Q: What does MACE-MPA-0 (machine-learned potential) give for Ba3HfZr2O9 (space group P-3m1)?
A: The volume is 15.2 Å³/atom.

Q: What does rVV10 give for Ti3SeS5 (space group R3)?
A: The volume is 20.1 Å³/atom.

Q: What does r²SCAN give for Si2S3O (space group C2)?
A: The volume is 20.6 Å³/atom.

Task: estimate the PET-OMat-S+D3(BJ) (machine-learned potential) result for Sb2Se2Te (space group R-3m) (-2% uniaxial strain along [11-20]).
Answer: volume 28.0 Å³/atom
In experiments on unstrained Sb2Se2Te (R3m), the volume is 28.79 Å³/atom (diffraction).

Task: estimate the r2SCAN+SOC result for Ta3Cu2 (space group I4/mmm).
Answer: volume 15.5 Å³/atom

Q: What does r²SCAN give for In2Ga3As4Sb (space group R3m) (+1% equibiaxial strain in (0001))?
A: The volume is 26.7 Å³/atom.

Q: What does rMS-RPBEl give for YCr2Ga2C (space group P4/mmm)?
A: The volume is 14.8 Å³/atom.

Task: estimate the HSE result for V4GaGe (space group P4/mmm) (+1% equibiaxial strain in (001)).
Answer: volume 13.6 Å³/atom

Q: What does LDA give for Sr2TeBr2 (space group R-3m) (uniaxial [0001] strain of +2.25%)?
A: The volume is 34.9 Å³/atom.

Task: estimate the r²SCAN result for RbBaSb (space group P63/mmc).
Answer: volume 41.7 Å³/atom

Q: What does r²SCAN give for rocksalt BaTe (space group Fm-3m)?
A: The volume is 44.0 Å³/atom.
Experimentally, it has a volume of 42.62 Å³/atom (diffraction).

Q: What does PET-OMAD-S+D3(BJ) (machine-learned potential) give for Li2AgAuSnS4 (space group I222) (remark: doubtful: it relaxed to a cell whose proportions differ from the given one's by over 8%)?
A: The volume is 18.7 Å³/atom.

Q: What does MACE-MPA-0 (machine-learned potential) give for Ta4CuGa (space group I422)?
A: The volume is 16.5 Å³/atom.

Task: estimate the r²SCAN result for ScGa2N3 (space group Immm).
Answer: volume 10.2 Å³/atom

Task: estimate the r²SCAN result for Si2CGe (space group Fmm2).
Answer: volume 16.4 Å³/atom

Task: estimate the GGA-PBEsol result for PdV2O6 (space group C2/m).
Answer: volume 14.9 Å³/atom

Task: estimate the GGA-PBEsol result for Zn4SnSiO8 (space group I-4).
Answer: volume 12.3 Å³/atom

Task: estimate the LDA result for SrPd7 (space group Fm-3m).
Answer: volume 15.5 Å³/atom

Q: What does r²SCAN give for Ir2Si3Ge (space group Pm)?
A: The volume is 16.0 Å³/atom.

Task: estimate the MS-PBEl result for YAgO2 (space group P63/mmc).
Answer: volume 16.8 Å³/atom

Q: What does PET-MAD-S 1.6 (machine-learned potential) give for AgZrZnSn (space group Pmmm)?
A: The volume is 18.8 Å³/atom.

Q: What does GGA-PBEsol give for Heusler MnRh2Al?
A: The volume is 13.2 Å³/atom.

Q: What does LDA give for PdNiO2 (space group R-3m) (+1% equibiaxial strain in (0001))?
A: The volume is 10.3 Å³/atom.

Task: estimate the PET-OMat-S (machine-learned potential) result for BeCd4SSe4 (space group Imm2).
Answer: volume 26.2 Å³/atom

Task: estimate the optPBE-vdW result for orthorhombic SiS2 (uniaxial [100] strain of +3%).
Answer: volume 25.7 Å³/atom
In experiments on unstrained SiS2 (Ibam), the volume is 24.65 Å³/atom (diffraction).

Q: What does GGA-PBEsol give for Mg3Y3IrSi2 (space group P-62m)?
A: The volume is 20.7 Å³/atom.

Task: estimate the PET-OMat-S (machine-learned potential) result for Mg3Pb2HgS6 (space group P3m1).
Answer: volume 27.6 Å³/atom

Task: estimate the AM05 result for PtRh (space group P-6m2).
Answer: volume 14.2 Å³/atom

Task: estimate the LDA result for AgCN (space group R3m) (remark: doubtful: it relaxed to a cell whose proportions differ from the given one's by over 8%).
Answer: volume 15.2 Å³/atom

Q: What does MACE-MPA-0 (machine-learned potential) give for HfZrN (space group Pmn21)?
A: The volume is 15.8 Å³/atom.

Q: What does r²SCAN give for Li3MoO3F3 (space group R3) (-1% equibiaxial strain in (0001))?
A: The volume is 10.0 Å³/atom.

Q: What does GGA-PBEsol give for LaMgNi2Ga2 (space group C2/m)?
A: The volume is 17.6 Å³/atom.